Simulation summary

r²SCAN+D3(BJ) run on TaSeTe (P3m1), sheet, 2 layers finished: mean distance to the closest neighbouring atom = 2.660 angstrom, thickness between the outermost atoms = 10.06 angstrom, average interlayer spacing = 6.633 angstrom
BEEF-vdW run on Pd5CuSe8 (I-4m2) finished: N(E) within ~0.4 eV of EF = 0.511 states/eV per atom
GGA-PBEsol run on Au2 V3 (I4/mmm) finished: E_f = -0.10 eV atom⁻¹
GGA-PBEsol run on (1 0 0) Al1 Au8 surface (C2/m), t_film = 8.8 Å (remark: doubtful) finished: N(E) within ~0.2 eV of EF = 0.284 states/eV per atom
MACE-MPA-0 (machine-learned potential) run on B1 Pt4 (R-3m) finished: average volume per atom = 14.4 A^3/atom
HSE12 run on La2 Mg1 Si2 (P4/mbm) finished: N(E) within ~0.4 eV of EF = 0.253 states/eV per atom
DFT-LDA run on Al5 Ir1 Ni2 Rh2 (R3m), Si on the Al site (next to 1 Ir, 1 Ni and 6 Rh), 20% Si-doped finished: N(E) within ~0.4 eV of EF = 0.343 states/eV per atom
r²SCAN run on B2 Fe6 Si1 (Immm) finished: N(E) within ~0.4 eV of EF = 0.640 states/eV per atom, degree of spin polarisation around EF = -38.35 %, highest spin magnetic moment among all atomic sites = 2.295 Bohr magnetons
WC run on L12 TaRh3 (Pm-3m) finished: N(E) within ~0.2 eV of EF = 0.529 states/eV per atom, ⟨vF⟩ = 5.310 10⁵ m/s
GGA-PBEsol run on Au1 Ni2 Zn1, slab model of the (100) surface, thickness t ≈ 8 Å (ordered-cell indices), Pt substitution at the outermost Au sites finished: degree of spin polarisation around EF = -26.02 %
r²SCAN+rVV10 run on Cr1 Ga1 Ni14 (P4/mmm), neutral Ni monovacancy (site 1 of 5), 32 atoms/cell finished: N(E) within ~0.4 eV of EF = 1.049 states/eV per atom, degree of spin polarisation around EF = -39.83 %, M_tot per cell = 20.43 Bohr magnetons, highest spin magnetic moment among all atomic sites = 2.547 Bohr magnetons
MACE-MPA-0 (machine-learned potential) run on CaPtAl (P4/nmm), (100) surface, 6.3 Å film finished: surface energy σ = 0.96 J/m2
HSE run on Co2AgAl (P-6m2), (11-20) surface, 6.7 Å film finished: net magnetization = 0.97 μB per atom
r²SCAN run on O3 Pb1 Sn1 (R-3) finished: calculated Eg^dir = 3.761 eV [experiment: O3 Pb1 Sn1 (Fd-3m): band gap = 2.8 eV (powder, UV-vis diffuse reflectance)]
DD-r²SCANH run on Cu1 F6 Sr2 (Cmce), neutral Cu monovacancy, 36 atoms/cell (remark: doubtful) finished: calculated widest gap in the density of states around EF = 4.483 eV
r²SCAN run on (1 0 0) Ga2 Rh2 Y1 surface (P4/nmm), t_film = 8.4 Å finished: N(E) within ~0.2 eV of EF = 0.457 states/eV per atom
HSE run on chalcopyrite MgSiAs2 (I-42d), Te on the Mg site, on 1 of 10 sublattice sites finished: calculated widest gap in the density of states around EF = 1.400 eV, calculated HOMO-LUMO gap = 1.400 eV [experiment: undoped MgSiAs2 (I-42d): band gap = 1.83 eV]
HSEsol run on (0 1 0) Ge1 Ni1 V1 surface (Pnma), t_film = 7.2 Å finished: net magnetization = 0.84 μB per atom
r²SCAN run on Fe1 Nb6 Sn2 (P31m), Sb on the Sn site, on 1 of 6 sublattice sites finished: N(E) within ~0.4 eV of EF = 0.694 states/eV per atom
MACE-MPA-0 (machine-learned potential) run on Au1 Ni1 Sn6 (C2/m), Pb on the Sn site (site 3 of 4), on 1 of 24 sublattice sites finished: substitution energy E_sub = 0.24 eV
r²SCAN+rVV10 run on ZnTeMoO6 (P21212) finished: E_f = -1.71 eV atom⁻¹
PET-MAD-S 1.6 (machine-learned potential) run on Cl6 Fr2 Ta1 (Fm-3m), S on the Cl site, on 1 of 24 sublattice sites finished: substitution energy E_sub = -0.05 eV
HSE run on (11-20) C1 Hf1 Zr1 surface (P3m1), t_film = 6.5 Å finished: N(E) within ~0.2 eV of EF = 0.771 states/eV per atom
r²SCAN run on As1 Pt3 V12 (Pmmm), neutral vanadium monovacancy (site 4 of 5), 32 atoms/cell finished: average outward displacement of the defect's nearest neighbors = -0.016 angstrom, largest host-atom relaxation distance = 0.091 angstrom
PET-OMat-S (machine-learned potential) run on Cd2 Pb8 S1 Se6 Te3 (Pm) finished: largest normal-mode wavenumber at the simulation cell's Brillouin-zone center = 193.8 cm^-1, ΔE_mix vs. R3m Pb4CdS2Se3 and R3m Pb4CdTe2Se3 = 4.052 meV atom⁻¹
r²SCAN run on Mg1 S1 Se2 Zn2 (I-4m2), P on the Se site, on 1 of 10 sublattice sites finished: calculated widest gap in the density of states around EF = 1.660 eV, calculated HOMO-LUMO gap = 0.682 eV
rev-vdW-DF2 run on (1 1 1) Ir1 Mn3 surface (Pm-3m), t_film = 6.2 Å (remark: doubtful: the cells may be in different spin or electronic states, so their differences needn't come from the stated change) finished: highest spin magnetic moment among all atomic sites = 1.703 Bohr magnetons
MACE-MPA-0 (machine-learned potential) run on TaTi2SiC4 (P3m1) finished: E_f = -0.13 eV atom⁻¹
r²SCAN+SOC run on Mg4Au2In (R-3m), (10-11) surface, 4.0 Å film (remark: doubtful: it includes the strain energy of another functional's geometry) finished: surface energy σ = 0.90 J/m2
HSE03 run on Sr5Ge2Si (I4/mcm), Ga substituting for Si, 1 in 4 finished: N(E) within ~0.4 eV of EF = 0.527 states/eV per atom
HSE run on Li2 Mn1 Se4 Sn1 (I-4), neutral Sn monovacancy, 32-atom cell, chemical potentials of the pure elements (remark: doubtful: it includes the strain energy of another functional's geometry) finished: formation energy E_f = 6.17 eV
rVV10 run on Ba1 S1 Se1 (Cmcm), two-dimensional (2D) nanosheet, 2 monolayers finished: ionization energy = 4.69 eV